Simulation summary

## ScPdGa (P-6m2)
BEEF-vdW results
volume: 18 Å³/atom

## half-Heusler HfPtGe (F-43m), at 15 GPa
PBEsol results
volume: 18 Å³/atom

## hexagonal KCaScF<sub>6</sub> (P-6, no. 174)
revTPSS results
volume: 12 Å³/atom

## trigonal AgAlS<sub>2</sub> (P3m1, no. 156)
SOGGA results
volume: 18 Å³/atom
experiment: volume = 18.14 Å³/atom (diffraction)

## SnGe2C (R3m)
HSE06 results
volume: 19 Å³/atom

## triclinic KCaI<sub>2</sub>Br (P1, no. 1)
PET-MAD-S 1.6+D3(BJ) (machine-learned potential) results
volume: 41 Å³/atom

## orthorhombic S (Cmme, no. 67), at a pressure of 1 GPa
HSE06+D3 results
volume: 24 Å³/atom
experiment: S (Fddd) at ambient pressure: volume = 25.76 Å³/atom (298 K, diffraction)

## rhombohedral La<sub>2</sub>SbTe (R-3m, no. 166)
SevenNet-l3i5 (machine-learned potential) results
volume: 35 Å³/atom

## ZnCd3SSe2Te (Cm), +2% uniaxial strain along [010]
PET-OMat-S (machine-learned potential) results
volume: 29 Å³/atom

## monoclinic ordered Rb<sub>0.25</sub>K<sub>0.5</sub>Na<sub>0.25</sub>I (P2/m, no. 10)
rSCAN results
volume: 44 Å³/atom

## rhombohedral CuYTe<sub>2</sub> (R3m, no. 160)
r²SCAN+D3(BJ) results
volume: 32 Å³/atom

## Heusler ScCu2Ga (Fm-3m)
PBEsol results
volume: 14 Å³/atom
experiment: volume = 14.59 Å³/atom (diffraction)

## cubic ordered Zr<sub>0.5</sub>Ti<sub>0.5</sub>Fe<sub>2</sub> (F-43m, no. 216)
SevenNet-0 (machine-learned potential) results
volume: 14 Å³/atom

## Au3SF2 (Immm), +1.6% uniaxial strain along [100]
rVV10 results
volume: 18 Å³/atom

## orthorhombic Y<sub>2</sub>PdCdAl<sub>4</sub> (Amm2, no. 38)
r2SCAN results
volume: 20 Å³/atom

## C2H3AuClN (P21/m)
LDA results
volume: 12 Å³/atom